Calculated properties

## Ga2MgSiN4 (I-42m, no. 121), +3% biaxial strain in the (001) plane
r2SCAN0 results
calculated energy band gap: 4.93 eV

## KSeO2H (P21/m, no. 11)
LDA results
calculated energy band gap: 2.40 eV

## Y3PdIn2Al3 (P-62m)
LDA results
calculated energy band gap: 0.00 eV

## SnCu4Ni (F-43m, no. 216), on the lattice of AuCu4Sn
WC results
calculated energy band gap: 0.00 eV

## SnZrO4 (Cmmm, no. 65)
HSE06 results
calculated energy band gap: 3.89 eV

## ZnPdPtZr (F-43m, no. 216)
rMS-RPBEl results
calculated energy band gap: 0.00 eV

## In2LuAlS6 (R3), on the lattice of Y2LuAlS6
HSE06 results
calculated energy band gap: 2.18 eV

## AlGa2In3P6 (C222, no. 21)
r2SCANh results
calculated energy band gap: 2.12 eV

## CuSeO3 (P-1), at 6 GPa
evGW0@r2SCAN results
remark: not the ground state
calculated energy band gap: 3.55 eV
observed: CuSeO3 (phase not stated) at ambient pressure: band gap 3.9 eV

## ordered Hf0.5Zr0.5O2 (I-4m2, no. 119), -0.75% biaxial strain in the (001) plane
LDA results
calculated energy band gap: 4.07 eV

## Au3Rb2CsAs2 (R-3m, no. 166)
r²SCAN results
calculated energy band gap: 1.50 eV

## CsGaSe2-mC16 (C2/c), on the lattice of CsAlSe2
PBEsol results
calculated energy band gap: 2.45 eV

## Hg4SiGe3Te4 (P3m1, no. 156), -2.25% biaxial strain in the (0001) plane, other dimensions held
HSE06 results
calculated energy band gap: 0.00 eV

## Cd2Si2AsSb3 (C2)
evGW0@r2SCAN results
calculated energy band gap: 0.87 eV

## InW3 (Pm-3n, no. 223)
HSE12s results
calculated energy band gap: 0.00 eV

## B20 PtAl (P213), +0.8% biaxial strain in the (111) plane
SCAN results
calculated energy band gap: 0.00 eV
observed: unstrained PtAl (cubic chiral B20 (FeSi type), P213): band gap 0 eV (metallic, no gap)

## ZrTaC2 (R3m, no. 160), on the lattice of TaNbC2
r²SCAN results
calculated energy band gap: 0.00 eV

## CrBaSO (P21/m, no. 11)
EV93 results
calculated energy band gap: 0.00 eV

## Hg2MgSe2Te (Imm2, no. 44)
SCAN0 results
calculated energy band gap: 1.57 eV

## Ne (Pm-3n)
LDA results
calculated energy band gap: 11.63 eV
observed: Ne (Fm-3m): optical gap 17.59 eV (n=1 exciton in vacuum-ultraviolet absorption)

## Zn2SrO3 (Immm, no. 71)
HSE06 results
calculated energy band gap: 3.00 eV

## zinc germanium nitride (ZnGeN2) (R-3m, no. 166), -1% biaxial strain in the (10-10) plane
HSE06 results
calculated energy band gap: 2.08 eV
observed: unstrained ZnGeN2 (Pna21): band gap 3.2 eV

## Au2AgNiIn2 (C2), +3% biaxial strain in the (010) plane
r²SCAN results
calculated energy band gap: 0.00 eV

## CrVMoTaC2 (P4mm, no. 99), -1% uniaxial strain along [110]
PBEsol results
calculated energy band gap: 0.00 eV

## Al2In2P3As (P3m1, no. 156)
LDA (VWN) results
calculated energy band gap: 0.83 eV

## ordered Sr0.5Ca0.5O2 (C2, no. 5), +1.5% biaxial strain in the (001) plane
PBEsol results
calculated energy band gap: 2.93 eV

## Z phase (CrTaN), +1% biaxial strain in the (100) plane, other dimensions held
r²SCAN results
calculated energy band gap: 0.00 eV

## Al3InN3As (P3m1, no. 156)
HSE06 results
calculated energy band gap: 0.00 eV

## ThNa2As2 (P-3m1, no. 164), +1.2% biaxial strain in the (11-20) plane
LC-ωPBE results
calculated energy band gap: 5.94 eV

## AlGa2ZnCa (F222, no. 22)
HSE06 results
calculated energy band gap: 0.00 eV

## AlCuI4 (I-4, no. 82)
HSE06 results
calculated energy band gap: 3.81 eV

## PtCaSiGe2 (I4mm, no. 107), +2.4% biaxial strain in the (110) plane, other dimensions held
HSE06 results
calculated energy band gap: 0.00 eV